Calculations on ScSbGe2Te2 (space group P4mm) (+1% (001) biaxial strain) with PET-MAD-S 1.6 (machine-learned potential) yield an E_strained − E_unstrained of 0.967 meV/atom and a mean in-plane stress σ_∥ (positive = tensile) of 0.620 GPa.
With r²SCAN+rVV10, we obtain for Zn2NiO3 (space group P-3m1) (-1% biaxial strain in the (0001) plane) a magnetic moment of 0.00 Bohr magnetons per atom.
Calculations on carbon dioxide (space group P6_222) with DFT-PBEsol yield a volume of 8.1 Å³/atom. Measurements on CO2 (Pa-3) find a volume of 14.82 Å³/atom (150 K, diffraction).
Calculations on zinc telluride (+2% (111) biaxial strain) with DFT (LDA) yield a volume of 27.4 Å³/atom. Experimentally, unstrained ZnTe (F-43m) has a volume of 28.22 Å³/atom (diffraction).